First-principles data

ScInN2 (C2/m) was studied in PET-MAD-S 1.6+D3(BJ) (machine-learned potential) (remark: without LO-TO splitting), where its highest-frequency Γ mode without LO–TO splitting equals 636 1/cm.
Ga2AlAs2Sb (P3m1) was studied in PET-OMat-S (machine-learned potential), where its bulk modulus equals 55 GPa.
Nb2WMo2 (R-3m) (-3% biaxial strain in the (0001) plane, other dimensions held) was studied in DFT-PBEsol, where its calculated band gap equals 0.00 eV.
Within SevenNet-0 (machine-learned potential), WC-type MoN is found to have an average volume per atom of 10.3 A^3/atom. As measured, MoN (P63mc) has a volume of 10.01 Å³/atom (diffraction).
MgCr2S4 (Fd-3m) (under an applied pressure of 5 GPa) was studied in AM05, where its maximum local spin moment equals 2.808 μ_B.
CaLaRu2O6 (Fm-3m) was studied in DFT-PBEsol (remark: doubtful: it includes the strain energy of another functional's geometry), where its heat of formation equals -1.90 eV per atom.
Ba2ZrSnO6 (P4/mmm) ((001) plane strained biaxially by +2.4%) was studied in DFT (LDA), where its average volume per atom equals 14.4 A^3/atom.
Within DFT-r2SCAN, a sheet of W2SeTe3 (remark: doubtful) is found to have an EA of 3.57 eV.
SrPbZr2O6 (I4mm) was studied in MACE-MPA-0 (machine-learned potential), where its lowest zone-center optical phonon frequency (negative if imaginary) equals -105.7 1/cm.
InGa2N3 (Imm2) was studied in MACE-MPA-0+D3(BJ) (machine-learned potential) (remark: without LO-TO splitting), where its highest-frequency Γ mode without LO–TO splitting equals 659 1/cm.
Within GLLB-SC, beta-tridymite SiO2 (P63/mmc) (+1.6% biaxial strain in the (10-10) plane) is found to have a calculated band gap of 9.89 eV. Measurements on unstrained SiO2 (quartz, P3121) find a band gap of 9.0 eV (approximate).
Within DFT-r2SCAN, NbNiCo2 (P4/mmm) is found to have a net magnetization of 0.22 μB/atom.
Within DFT-PBE, CoAgAl2 (P4/mmm) (remark: not the ground state) is found to have a heat of formation of -0.18 eV per atom.
InGa3Sb3As (P3m1) was studied in PET-OMAD-S (machine-learned potential), where its bulk modulus equals 48 GPa.
ScAlP2 (P3m1) was studied in DFT (LDA), where its elastic Debye temperature θD equals 303.8 K.
NaLiSe (F-43m) ((001) plane strained biaxially by -0.75%) was studied in DFT-PBE, where its mass density equals 2.671 g cm⁻³, its average nearest-neighbour interatomic distance equals 2.802 Å, its minimum first-shell coordination distance d_min of Na equals 2.802 Å, its longest center-to-vertex distance in the Na coordination polyhedron equals 2.802 Å and its ε⊥ (normal to the (001) plane) equals 0.452 %.